First-principles data

Calculations on CsInBr3 (Imm2) (-4.5% biaxial strain in the (001) plane, other dimensions held) with DFT (PBEsol) yield an energy relative to the unstrained cell of 13.83 meV/atom and a mean in-plane stress, positive in tension of -1.337 GPa. In the lab, Mg1 O3 Si1 (enstatite, Pbca) at ambient pressure shows a band gap of 8.8 eV (300 K, normal-incidence specular reflectance). Calculations on Mg1 O3 Si1 (R32) (at 2 GPa) with DD-RSH-CAM yield a calculated smallest direct gap of 9.524 eV. With MACE-MPA-0 (machine-learned potential), we obtain for Mn4CoPd (P4/mmm) a formation energy of 0.01 eV/atom. Calculations on TaSnS3Te (P3m1) with r2SCAN+D3(BJ) yield a lowest optical phonon at the zone centre (negative if imaginary) of 12.91 cm⁻¹. Experimentally, In2 O3 (R-3c) at ambient pressure has a volume of 12.61 Å³/atom (diffraction). Calculations on In2 O3 (P6_3/mmc) (at 4 GPa) with BLYP yield a volume of 14.3 Å³/atom. With r2SCAN+D3(BJ), we obtain for Hf1 S6 Zr2 (P-31m) a volume of 22.6 Å³/atom. Calculations on Li2ZnGeTe4 (I-42m) with hybrid DFT (HSE06) yield a calculated band gap of 1.26 eV. Calculations on Al6P2AsSb3 (P3m1) with r2SCAN+D3(BJ) (remark: doubtful: it includes the strain energy of another functional's geometry) yield a formation energy of -0.37 eV/atom. With M06-2X, we obtain for B1 In1 P2 (Pmc2_1) a calculated smallest direct gap of 3.163 eV. With DFT (PBEsol), we obtain for Al4 As1 P2 Sb1 (R3m) (remark: doubtful: the gap is so narrow that the bands may be inverted) a mean electron effective mass of 0.33 m_e. With HSE12s, we obtain for Ba1 Bi2 O4 (Cmcm) a lowest optical phonon at the zone centre (negative if imaginary) of -183.1 cm⁻¹. As measured, LaNbO4 (C2/c) has an optical gap of 4.35 eV (from a fit that allows for excitons, at an unstated temperature, by diffuse reflectance, on a powder). Calculations on scheelite LaNbO4 (+3% uniaxial strain along [001], other dimensions held) with HISS+SOC yield a calculated smallest direct gap of 6.668 eV.